Simulation summary

Calculations on rhombohedral ordered GaP0.4As0.6 in #160 with r²SCAN+rVV10 yield a formation energy of -0.46 eV per atom.
With r2SCAN, we obtain for B19 TiAu (under biaxial strain of +1% in the (001) plane) a lattice constant a of 4.653 Å, a lattice constant b of 2.991 Å, a lattice constant c of 4.897 Å, a density of 11.93 g/cm³, a mean distance to the nearest neighbour of 2.849 Å and a shortest distance from Au to its first shell of neighbours of 2.849 Å. In experiments on TiAu (orthorhombic Pmma), a = 4.622, b = 2.914, c = 4.897 Å (5 K, neutron powder diffraction, on the paper's own axes).
With GFN1-xTB (tight binding), we obtain for cubic Rh7Ga in #225 (+0.8% uniaxial deformation along [001]) (remark: without LO-TO splitting) a highest zone-center phonon frequency of 254 cm⁻¹.
Calculations on rhombohedral ordered In0.5Al0.5P0.75As0.25 in #160 (+2% uniaxial deformation along [0001]) with r2SCAN yield a mean transverse strain of -0.420 %.
With PET-MAD-S 1.6+D3(BJ) (machine-learned potential), we obtain for RbAu3Te2 in P-3m1 a shear modulus (Hill average) of 6.26 GPa, a Young's modulus (Hill average) of 16.72 GPa, an elastic constant C11 of 28.47 GPa, an elastic constant C12 of 13.93 GPa, an elastic constant C13 of 17.36 GPa and an elastic constant C33 of 15.82 GPa.
With mBEEF, we obtain for hexagonal Ti4GaSiC2 in #187 a density of states within about 0.2 eV of the Fermi level of 0.348 states/eV per atom.
With HSE06, we obtain for tetragonal Ba2IrZnN in #123 a theoretical band gap of 0.00 eV.
With OFR2, we obtain for tetragonal LaRh2Si2N in #139 (under biaxial strain of +4.5% in the (100) plane) a density of states within about 0.2 eV of the Fermi level of 0.459 states/eV per atom, an energy relative to the unstrained cell of 50.41 meV/atom and a mean in-plane stress, positive in tension of 10.60 GPa.
Calculations on tetragonal YRu2Ge2 in #139 (lattice fixed to that of CaRu2Ge2) with r2SCAN yield a lowest optical phonon at the zone centre (negative if imaginary) of 98.55 cm⁻¹, a resistivity from phonons at 300 K (in the basal plane) of 28.40 μΩ cm, a resistivity from phonons at 300 K (along c) of 15.03 μΩ cm, an electron-phonon coupling constant λ of 0.312 and an electrons' mean free path at 300 K of 7.391 nm.
With r2SCAN, we obtain for MoNi2 in Fd-3m a density of 9.892 g/cm³, a mean distance to the nearest neighbour of 2.465 Å, a lattice constant a of 6.592 Å and a mean distance from the Mo site to its 16 nearest neighbours of 2.763 Å.
With PBEsol, we obtain for monoclinic Sc3Se2S2 in #12 (under biaxial strain of +3% in the (001) plane) (remark: without LO-TO splitting) a highest zone-center phonon frequency of 300 cm⁻¹.
With mBEEF, we obtain for tetragonal FeIrSi2 in #123 a density of states within about 0.2 eV of the Fermi level of 0.427 states/eV per atom and a mean Fermi velocity of 5.099 10⁵ m/s.